At the DD-r²SCANH with spin-orbit coupling level, Sn2CdMgO6 (R3, #146) shows a theoretical band gap of 4.3 eV.

At the r²SCAN, for the best-conducting or the mean polarisation level, Al2Cu4Pt (R-3m, #166) (remark: above a zero of ε1 at 2.70 eV that is too damped to count) shows an energy of the lowest plasmon for the best-conducting or the mean polarisation of 17.03 eV.

At the GW (G0W0 from r²SCAN) level, βII-lithium zinc silicate shows a theoretical band gap of 7.2 eV.

At the r²SCAN+rVV10 level, MgBaSbAs (I4/mmm, #139) shows a net moment of 0.0 μB per atom.

At the r²SCAN+rVV10 level, Y2Tl2C (P-3m1) shows a density of 8.57 g/cm³, an energy above competing phases of 21 meV/atom, a cohesive energy of 4.68 eV/atom and a states at Fermi level of 0.49 per eV per atom.

Experimentally, BeAl2O4 (Pnma) has a band gap of 9.0 eV (approximate value). According to derived from HSE06 and from r²SCAN's bands fitted to HSE06's (with spin-orbit coupling), BeAl2O4 (Pnma) (temperature: 300, bands: hse06, carriers: holes, doping: 19) has a theoretical band gap with spin-orbit coupling of 8.33 eV.

Measurements on Cu4Na3S4 (Pbam) find a volume of 17.96 Å³/atom (diffraction). According to r²SCAN+rVV10, Cu4Na3S4 (P2/m, #10) has a volume of 17 Å³ per atom.

At the r²SCAN+rVV10 level, zinc-blende lithium fluoride shows a net moment of 0.0 μB per atom.